First-principles data

BaMg17Zn18Se18S18 (space group P3m1, No. 156); r²SCANh; calculated energy gap 3.11 eV
Zn2GaAsN4 (space group Pmn2_1, No. 31); r²SCAN; calculated energy gap 1.83 eV
L12 Fe3Pt; r²SCAN; largest site-resolved magnetic moment 3.11 μ_B; magnetization 2.08 T; absolute value of the spin polarization at EF 77 %; lowest energy among non-FM spin configurations, referenced to FM 118 meV per magnetic atom [measured: ordered moment = 2.7 μB (for Fe), saturation moment per atom = 2.15 μB]
Ca2ZnS3 (space group Cc, No. 9); r²SCAN+rVV10; m*_DOS,e 0.77 m₀; valence-band DOS effective mass 0.97 m₀; minimum CB to CB+1 separation ΔE_min around the CBM 0.04 eV; effective electron mass mn* in the direction of lowest mass 0.39 m₀; maximum directional electron effective mass 1.42 m₀; magnitude of the exchange splitting of the conduction band edge 0.00 eV
α-lithium boron nitride; r²SCAN; atomic volume 9.3 Å³/atom [measured: volume = 9.45 Å³/atom (diffraction)]
Cs2Pd3Se4 (space group Fmmm, No. 69); HSE06; calculated Eg^dir 2.14 eV; calculated band gap including spin-orbit coupling 1.83 eV
BaS2 (space group C2/c), (111) surface; r²SCAN+rVV10; surface energy σ 0.47 J/m2
Bi2Si2O7 (space group C2/m, No. 12); derived from HSE06, and from the study of self-trapping (r²SCAN, with the carrier's self-interaction removed), with any spin-orbit correction; calculated band gap (including any spin-orbit correction) minus the self-trapped hole level depth 2.01 eV
Lu2Au2Sn (space group P4/mbm, No. 127); r²SCAN; shear modulus 43 GPa; modulus of elasticity in tension 114 GPa
cadmium diarsenide (space group P2_1/c, No. 14); HSE06; calculated Eg^dir 0.63 eV
LiAlSiO4 (space group I-4, No. 82); r²SCAN; atomic volume 11.5 Å³/atom [measured: LiAlSiO4 (Pna21): volume = 11.54 Å³/atom (diffraction)]
NbGe (space group Fm-3m, No. 225); r²SCAN; ρ_calc 7.63 g/cm³; atomisation energy per atom 5.31 eV per atom; Fermi-level density of states 0.682 per eV per atom
K4HfSe4 (space group P42/nmc); G0W0 with spin-orbit coupling; calculated energy gap 4.61 eV
Cu6SnO8 (space group Fm-3m, No. 225); r²SCAN; ρ_calc 5.46 g/cm³; decomposition energy (negative if stable) 51 meV atom⁻¹; atomisation energy per atom 4.23 eV per atom
Ba3SnS4 (space group Pm-3m); r²SCAN; shear modulus 25 GPa; modulus of elasticity in tension 63 GPa
ZnGa2GeN4 (space group I-42m), (102) surface; r²SCAN; surface energy σ 2.03 J/m2
GdFeNi4 (space group P-6m2, No. 187), (30-31) face; r²SCAN; surface energy σ 1.97 J/m2
anti-Ruddlesden–Popper Ca4As2O; G0W0 with spin-orbit coupling; calculated energy gap 2.48 eV
hexagonal GaTe (space group P63/mmc), (0001) surface; r²SCAN+rVV10; electron affinity χ from a semilocal functional 4.21 eV; semilocal ionisation potential IP = E_vac − EV 4.42 eV [measured: GaTe (C2/m): ionisation energy = 4.95 eV]
Nb10C7 (space group C2/m), (151) surface; LDA; surface energy σ 2.38 J/m2
Ca2ScO3 (space group Immm); r²SCAN; elongation of the equilibrium crystal shape 1.06; flatness of the Wulff polyhedron 1.06; area fraction of the dominant facet family in the Wulff shape 28 %; weighted surface energy γ̄ (Wulff shape) 0.754 J/m2; E_f of a 5 nm nanoparticle -3.055 eV per atom; particle sphericity from the Wulff construction 0.90
LaW4O12 (space group Im-3m); PBEsol; calculated energy gap 0.00 eV
Ag2CdO4 (space group I4_1/amd, No. 141); r²SCAN; ρ_calc 6.47 g/cm³; decomposition energy (negative if stable) 117 meV atom⁻¹; atomisation energy per atom 2.95 eV per atom
ordered Sn0.25Ge0.75 (space group P-4m2, No. 115), (001) face; r²SCAN+rVV10; surface energy σ 1.05 J/m2